Computed values

compound, space group, system, functional, remark, result, observed
orthorhombic AgAlO2 (silver aluminum oxide), "Pna21, no. 33", -, DFT (r2SCAN), -, longest distance from Al to its first shell of neighbours 1.763 Å, -
C7H3F2N, P21/m, at 2 GPa, rVV10, -, lowest optical phonon at the zone centre (negative if imaginary) 42.89 cm⁻¹, -
ScGaF6, R-3, -, DFT (r2SCAN), -, energy of formation -3.6 eV/atom, -
rhombohedral ordered ZnS0.5Te0.5, "R3m, no. 160", -, hybrid DFT (HSE06), -, calculated band gap 1.2 eV, ZnS0.5Te0.5 (alloy): band gap 2.36 eV
monoclinic TlFeSe2 (thallium iron selenide), "C2/m, no. 12", -, MACE-MPA-0 (machine-learned potential), not the ground state, volume 26 Å³/atom, volume 25.75 Å³/atom (diffraction)
monoclinic ordered Sr1.5Ca1.5Sn5, "C2, no. 5", -, HSE12s, -, density of states within about 0.4 eV of the Fermi level 0.345 states/eV per atom, -
monoclinic Se2I, "C2/m, no. 12", -, B1WC, -, calculated band gap 1.0 eV, -
TaGaF3, Pm-3m, -, DFT (PBEsol), -, volume 15 Å³/atom, -
tetragonal intermetallic YPdAl5, "P4/mmm, no. 123", uniaxially strained by -0.5% along [100], DFT (r2SCAN), -, volume 18 Å³/atom, -
tetragonal intermetallic Zn2ScPd3, "P4/mmm, no. 123", -, vdW-DF-C09, -, volume 15 Å³/atom, -
YAgSTe, R-3m, -, r²SCAN+rVV10, -, energy of formation -1.4 eV/atom, -
hexagonal Ga2GeN, "P63/mmc, no. 194", at 3 gigapascals, DFT-LDA, -, density of states within about 0.2 eV of the Fermi level 0.345 states/eV per atom, -